First-principles data

## chalcopyrite silver gallium disulfide (#122), (110)-oriented surface, film 14.0 angstroms in thickness
r2SCAN+D4 results
surface formation energy: 0.59 J/m2

## rhombohedral ScNbC2 (#166), (11-20)-oriented surface, film 9.5 angstroms in thickness
DFT-PBEsol results
density of states N(E) averaged over approximately EF ± 0.2 eV: 0.296 states/eV per atom

## tetragonal KMgBi (#129), (100)-oriented surface, film 12.2 angstroms in thickness
HSE06@PBE results
electron affinity (EA): 2.93 eV

## triclinic ScInSiGeO7 (#1)
MACE-MPA-0 (machine-learned potential) results
bulk elastic modulus: 139 GPa

## monoclinic SnGe2CSi8 (#5)
DFT-PBE results
density of states N(E) averaged over approximately EF ± 0.4 eV: 0.085 states/eV per atom

## orthorhombic Cu4In3Sn (#25)
DFT-r2SCAN results
remark: doubtful: it includes the strain energy of another functional's geometry
formation energy per atom: 0.04 eV per atom

## α-quartz silicon(IV) oxide (#154), (0001)-oriented surface, film 9.1 angstroms in thickness
HSE06@PBE results
electron affinity (EA): 4.12 eV
lab value: SiO2 (amorphous): electron affinity 0.9 eV (300 K, approximate)

## monoclinic ordered Mg0.5Zn0.5O (#8)
PET-OMat-S+D3(BJ) (machine-learned potential) results
cell volume per atom: 12.0 A^3/atom

## trigonal In2Ga3AlSb6 (#156), neutral In vacancy (V_In) (site 1 of 2), supercell of 36 atoms
DFT-PBE results
remark: doubtful: the moment doesn't fit the electron count, so bands are partly filled on this k-mesh
net magnetic moment of the simulation cell (spin only): 0.527 μB
largest on-site spin moment: 0.053 μB

## rhombohedral CdInAlO4 (#160), neutral Cd vacancy (V_Cd), vs. pure elements, 28 atoms/cell
LAK results
remark: doubtful: it includes the strain energy of another functional's geometry
formation enthalpy: 5.36 eV

## tetragonal ScGaAl2P4 (#123), (110)-oriented surface, film 10.3 angstroms in thickness
DFT (LDA) results
remark: doubtful: it includes the strain energy of another functional's geometry
surface formation energy: 0.74 J/m2

## orthorhombic Mg3PSb (#67)
PBE+D3(BJ) results
cell volume per atom: 23.7 A^3/atom

## ThCr2Si2-type BaRh2As2 (I4/mmm), Pb substituting for As, 1 in 10
DFT-r2SCAN results
lattice constant a: 4.084 Å
lattice parameter c: 13.11 Å
mean distance between the dopant and its 4 nearest neighbours: 2.697 Å
atomic volume change ΔΩ/Ω0: 2.176 %

## LaScIr4 (F-43m), neutral Sc vacancy, 24-atom cell, from the pure elements
DFT-PBEsol results
formation enthalpy: 3.05 eV

## monoclinic H12CrN4Cl2I (#12), neutral Cl vacancy (V_Cl), supercell of 40 atoms
DFT (LDA) results
net magnetic moment of the simulation cell (spin only): 7 μB
largest on-site spin moment: 4.014 μB

## α-trisilicon tetranitride (#159)
DFT-PBEsol results
formation energy per atom: -1.17 eV per atom
lab value: formation enthalpy -828.7 kJ/mol (powder, 298.15 K, fluorine combustion calorimetry)

## monoclinic Pt3Au2Cu (#12), (100)-oriented surface, film 12.9 angstroms in thickness
DFT-PBE results
surface formation energy: 1.46 J/m2

## NbSi3C4 (P3m1), Ta substituting for Nb, 1 in 4
DFT-PBEsol results
density of states N(E) averaged over approximately EF ± 0.4 eV: 0.250 states/eV per atom

## Sc3AlInN5 (Imm2)
DFT (LDA) results
remark: doubtful: it includes the strain energy of another functional's geometry
formation energy referenced to the Immm phases of Sc3In2N5 and Sc3Al2N5: 10.18 meV per atom

## trigonal In3GaSe3S (#156), Sn atom occupying an In lattice site (Sn_In) (next to 1 In and 3 S), (0001) biaxial strain ε∥ = -2% (ordered-cell indexing), 16.7% Sn
PBE+D3(BJ) results
lattice constant a: 3.842 Å
lattice parameter c: 16.51 Å
mean distance between the dopant and its 4 nearest neighbours: 2.812 Å
atomic volume change ΔΩ/Ω0: -0.871 %

## tetragonal Cs2RbTaO8 (#121), As atom occupying an O lattice site (As_O) (7-fold site), 1 out of 16
DFT-PBE results
net magnetic moment of the simulation cell (spin only): 1 μB
largest on-site spin moment: 0.843 μB

## rhombohedral InGaMgO4 (#160), Pb atom occupying an In lattice site (Pb_In), 1 out of 4
DFT-r2SCAN results
remark: doubtful
net magnetic moment of the simulation cell (spin only): 0.125 μB
largest on-site spin moment: 0.021 μB

## orthorhombic ordered In0.75Al0.25As (#25)
DFT-PBE results
theoretical energy separation between the highest filled and lowest empty states: 0.000 eV

## diamond cubic elemental silicon (#227)
GFN1-xTB (tight binding) results
cell volume per atom: 22.0 A^3/atom
lab value: volume 20.02 Å³/atom (diffraction)